First-principles data

At the r2SCAN level, CuS2 (copper disulfide) (space group C2/m) (remark: metallic, and in good metals electrons carry most of the heat) shows a Pugh's ratio B/G of 2.81, a longitudinal acoustic velocity of 5.29 km s⁻¹, a transverse wave speed cT of 2.60 km s⁻¹, a Debye sound velocity vD of 2.92 km s⁻¹, a ΘD of 340 K and a theoretical minimum κL of 0.89 W/(m K). Experiment gives CuS2 (Pa-3) a Debye temperature of 388 K (calorimetric, low-temperature specific heat). At the r2SCAN level, Hf4MoZn3 (space group P4/mmm) (remark: metallic, and in good metals electrons carry most of the heat) shows a Pugh's ratio B/G of 2.18, a longitudinal acoustic velocity of 4.23 km s⁻¹, a transverse wave speed cT of 2.26 km s⁻¹, a Debye sound velocity vD of 2.52 km s⁻¹, a ΘD of 287 K and a theoretical minimum κL of 0.71 W/(m K). According to r2SCAN, AgGeF6 (space group P-1) has a Pugh's ratio B/G of 1.72, a longitudinal acoustic velocity of 3.34 km s⁻¹, a transverse wave speed cT of 1.91 km s⁻¹, a Debye sound velocity vD of 2.12 km s⁻¹, a ΘD of 269 K and a theoretical minimum κL of 0.72 W/(m K). According to r2SCAN, Ag2Sc2GeO6 (space group C2/m) has a Pugh's ratio B/G of 3.06, a longitudinal acoustic velocity of 5.34 km s⁻¹, a transverse wave speed cT of 2.55 km s⁻¹, a Debye sound velocity vD of 2.87 km s⁻¹, a ΘD of 354 K and a theoretical minimum κL of 1.0 W/(m K). At the r2SCAN level, Zr2Ta2Ru (space group I4/mmm) (remark: metallic, and in good metals electrons carry most of the heat) shows a Pugh's ratio B/G of 2.52, a longitudinal acoustic velocity of 4.64 km s⁻¹, a transverse wave speed cT of 2.36 km s⁻¹, a Debye sound velocity vD of 2.65 km s⁻¹, a ΘD of 297 K and a theoretical minimum κL of 0.74 W/(m K). At the r²SCAN+rVV10 level, BaBi2F12 (space group P-1) shows a Pugh's ratio B/G of 1.68, a longitudinal acoustic velocity of 2.94 km s⁻¹, a transverse wave speed cT of 1.69 km s⁻¹, a Debye sound velocity vD of 1.88 km s⁻¹, a ΘD of 230 K and a theoretical minimum κL of 0.60 W/(m K). At the r2SCAN level, Ca2Ir4ZnGa3 (space group P-4m2) (remark: metallic, and in good metals electrons carry most of the heat) shows a Pugh's ratio B/G of 4.12, a longitudinal acoustic velocity of 4.08 km s⁻¹, a transverse wave speed cT of 1.75 km s⁻¹, a Debye sound velocity vD of 1.97 km s⁻¹, a ΘD of 224 K and a theoretical minimum κL of 0.61 W/(m K). At the r²SCAN+rVV10 level, BaSnP2Se8 (space group P-3) shows a Pugh's ratio B/G of 1.50, a longitudinal acoustic velocity of 3.59 km s⁻¹, a transverse wave speed cT of 2.14 km s⁻¹, a Debye sound velocity vD of 2.36 km s⁻¹, a ΘD of 237 K and a theoretical minimum κL of 0.49 W/(m K).